Computed values

In the lab, InTe (P63/mmc) shows a band gap of 2.1 eV (film, 1 layer, scanning tunnelling spectroscopy).
Task: estimate the PBE+D3(BJ) result for indium monotelluride [P63/mmc, #194].
Answer: computed widest DOS gap near the Fermi level EF 0.309 eV and computed highest occupied to lowest unoccupied eigenvalue gap 0.309 eV

Task: estimate the DFT (PBEsol) result for a (001) slab of Ba1 Pt1 Si1 (thickness: approx. 10 Å, indexing: ordered cell, substitution: Ge for outermost Pt).
Answer: E_vac − EF 3.17 eV

Task: estimate the DFT (PBEsol) result for a (11-20) slab of Ag1 Co1 (thickness ≈ 8 Å, Al substituted for the outermost Ag).
Answer: N(E) within ~0.2 eV of EF 0.806 states/eV per atom, spin polarization P close to the Fermi level -63.68 % and maximum spin magnetic moment on a single atom 1.771 μB

Task: estimate the SevenNet-l3i5 (machine-learned potential) result for Al2 Co1 Ni2 Ti1 [Amm2, #38] (remark: doubtful: it relaxed to a cell whose proportions differ from the given one's by over 8%).
Answer: Hill shear modulus 40.28 GPa, polycrystalline Young's modulus (Hill) 111.4 GPa, VRH Poisson's ratio 0.382, longitudinal wave speed cL in a polycrystal 5.812 km/s, vt (polycrystal) 2.536 km/s and Debye temperature ΘD from the average sound velocity 369.5 K

Q: What does revPBE give for Ca1 Mg1 O8 Ti4 [Amm2, #38]?
A: The E_f is -2.81 eV atom⁻¹.

Task: estimate the DFT (PBE) result for the S_{Cl} defect in tetragonal lanthanum oxychloride [P4/nmm, #129] (sublattice concentration 1/8).
Answer: lattice parameter a 4.123 Å, lattice parameter c 7.039 Å, doped-site bond distance d_avg, averaged over the 18 nearest neighbours 3.488 Å and relative change in volume per atom 0.458 %

Task: estimate the DFT (r2SCAN) result for a (010) slab of Co1 Fe3 (≈8-Å-thick layer, film plane {110} in the underlying cubic frame, outermost Co exchanged for Mn).
Answer: E_vac − EF 4.78 eV

Q: What does DFT (LDA) give for the Tl_{Rb} defect in ordered Cs0.5Rb0.5SbO3 [Fm-3m, #225] (sublattice concentration 1/4) (remark: doubtful: it includes the strain energy of another functional's geometry)?
A: The substitution energy E_sub is 2.01 eV.

Q: What does PBE+D3(BJ) give for a nanosheet of ordered InSe0.5S0.5 [P-3m1, #164] (3-layer slab) (remark: doubtful)?
A: The VBM depth below vacuum is 5.85 eV.

Q: What does PET-OMat-S (machine-learned potential) give for the Lu_{Y} defect in Ce2 O3 Y1 [P-3m1, #164] (sublattice concentration 1/4)?
A: The substitution energy E_sub is -0.10 eV.

Q: What does MACE-MPA-0 (machine-learned potential) give for Cd1 Mn1 Te2 [P-3m1, #164] (remark: not the ground state)?
A: The E_f is -0.22 eV atom⁻¹.

Task: estimate the DFT (PBEsol) result for the (110) surface of ZrPtSi [F-43m] (8.6 Å film).
Answer: surface energy γ 2.17 J m⁻²

Task: estimate the PET-OMAD-S (machine-learned potential) result for Cd1 Pb3 Se4 [Pm-3m, #221].
Answer: E_f -0.48 eV atom⁻¹

Task: estimate the DFT (LDA) result for an Al2 Co1 Cu1(100) slab [Pmn21, #31] (slab thickness = 4.1 Å).
Answer: computed electronic band gap 0.00 eV

Q: What does DFT (PBE) give for ordered SrZr0.5Ti0.5O3 [P4mm, #99]?
A: The E_f is -3.17 eV atom⁻¹.

Task: estimate the DFT (PBEsol) result for a (001) slab of Ag1 Cu1 Sn1 (thickness ≈ 13 Å, Sb substituted for the outermost Sn) (remark: doubtful).
Answer: E_vac − EF 4.36 eV